Calculated properties

Formula & Space group & Case & measured & Method & Result \\
\hline
O3RaZr & Pm-3m & - & - & G₀W₀@r²SCAN, with spin-orbit coupling where it matters, at 300 K & density-of-states mass of the holes by G0W0 6.98 mₑ \\
Ni2V8O15 & C2/c & (20-3) surface & - & r²SCAN & surface energy 1.41 J/m2 \\
Fe6LaPd2Sb24Tl & R-3 & - & - & r²SCAN & volume 23.0 Å³/atom \\
CsCuMgTe3 & Cmcm & - & - & optB86b-vdW & volume 30.0 Å³/atom \\
RaCeN2 & Cm & - & - & r²SCANh & formation energy -1.07 eV/atom \\
Rb2MgGeTe4 & C2/c & - & - & HSE06 & theoretical least direct gap 1.32 eV; theoretical band gap with spin-orbit coupling 1.23 eV \\
SiP & P63/mmc & - & SiP (Cmc21): band gap 1.71 eV & HSE06+D3 & theoretical band gap 0.39 eV \\
Y4ZrRuRhN & C2 & (31-1) surface & - & r²SCAN & surface energy 1.37 J/m2 \\